Computed values

With r2SCAN+D3(BJ), we obtain for MgCdSi2As4 (I-4) (remark: doubtful: it includes the strain energy of another functional's geometry) a formation energy of -0.3 eV per atom.
With DFT (r2SCAN), we obtain for trimanganese silicide (No. 225) (-2.4% uniaxial strain along [001]) (remark: doubtful) a lowest zone-center optical phonon frequency (negative if imaginary) of 278.0 1/cm.
Calculations on Y3Zr (No. 25) with DFT (PBEsol) yield a cell volume per atom of 28 Å³/atom.
Measurements on unstrained BiVO4 (I41/amd) find a volume of 14.63 Å³/atom (diffraction). With DFT (PBEsol), we obtain for zircon-type bismuth orthovanadate (+1.5% uniaxial strain along [001]) a cell volume per atom of 14 Å³/atom.
With PBEsol+SOC, we obtain for CoNiTe2O2 (No. 99) (+2.4% biaxial strain in the (001) plane, other dimensions held) a density of states within about 0.2 eV of the Fermi energy of 0.713 states/eV per atom, a maximum spin magnetic moment on a single atom of 0.506 Bohr magnetons and a maximum absolute m_orb over all atomic sites of 0.080 Bohr magnetons.
Calculations on Rb2LiBi (No. 63) (+2% biaxial strain in the (001) plane) with DFT (r2SCAN) yield a strain energy per atom of 2.358 meV/atom and a mean in-plane stress σ∥ (positive = tensile) of 0.440 GPa.
With rev-vdW-DF2, we obtain for GaAl4P2As3 (No. 119) (+1.5% uniaxial strain along [110], other dimensions held) a strain energy per atom of 1.709 meV/atom and a uniaxial normal stress (compression negative) of 1.667 GPa.
With DFT (PBEsol), we obtain for Lu2Zn2AsSbO2 (P4mm) (remark: doubtful) a reciprocal of the direction-averaged inverse hole effective mass of 0.260 mₑ.
Calculations on Hf2Ru (I4/mmm) with DFT (r2SCAN) yield a basal-plane ρλ of 8.172 10⁻¹⁶ Ω m² and a ρλ along the c-axis of 19.49 10⁻¹⁶ Ω m².
With vdW-DF3-opt2, we obtain for VIr3 (No. 221) a theoretical electronic band gap of 0.0 eV.
Calculations on TiCr5 (No. 12) (-0.8% biaxial strain in the (010) plane) with TASK yield a density of states within about 0.2 eV of the Fermi energy of 0.584 states/eV per atom.
With DFT (r2SCAN), we obtain for Ca2MoInN (No. 123) a cell volume per atom of 20 Å³/atom.
In experiments on HfO2 (monoclinic, P21/c), the smallest direct gap is 5.61 eV (powder, 300 K, diffuse reflectance). With r2SCAN+rVV10, we obtain for HfO2 (Pmn21) a theoretical lowest direct bandgap of 4.610 eV.
Calculations on TiZn (No. 123) with DFT (r2SCAN) yield an electrical resistivity at 300 K of 24 μΩ cm.
With DFT (r2SCAN), we obtain for WPd3 (No. 69) a density of states within about 0.4 eV of the Fermi energy of 0.610 states/eV per atom and a highest Γ-point phonon frequency of the simulation cell of 248.8 1/cm.
With r2SCAN+rVV10, we obtain for RbMnSe2 (No. 119) a cell volume per atom of 28 Å³/atom.
Calculations on YAgNi (No. 74) with DFT (r2SCAN) yield a density of 7.783 g/cc, an average nearest-neighbor distance of 2.764 Å, a unit cell dimension a of 5.369 Å, a b-axis lattice constant of 5.545 Å, a c-axis lattice parameter of 7.322 Å and a mean Ag-site bond distance (CN = 12) of 2.919 Å.
With AM05, we obtain for CuAgCl2 (No. 115) a single-crystal elastic constant C13 of 44.13 GPa, a single-crystal elastic constant C33 of 58.66 GPa, a single-crystal elastic constant C44 of 7.20 GPa, a Poisson's ratio νH in the Hill approximation of 0.430, a polycrystalline longitudinal sound velocity of 3.382 km/s and an isotropic aggregate VS of 1.182 km/s.
With HSE12, we obtain for Ti4C3 (No. 160) a density of states within about 0.2 eV of the Fermi energy of 0.515 states/eV per atom.
With DFT (PBEsol), we obtain for Cd8S6TeSe (Pm) a cell volume per atom of 26 Å³/atom.
With DFT (LDA), we obtain for NiGaAl (F-43m) (remark: without LO-TO splitting) a highest optical phonon frequency at Γ of 297 1/cm.
With DFT (r2SCAN), we obtain for Cu3NbSeTe3 (No. 160) a formation energy of -0.4 eV per atom.
When Cu3Sn (Pmmn) is measured, the volume is 14.05 Å³/atom (diffraction). With vdW-DF2, we obtain for ε-Cu3Sn (Pmmn) (remark: doubtful: it relaxed to a cell whose proportions differ from the given one's by over 8%) a cell volume per atom of 17 Å³/atom.
Calculations on gallium(III) arsenate (No. 65) with BLYP yield a reciprocal of the direction-averaged inverse hole effective mass of 1.374 mₑ.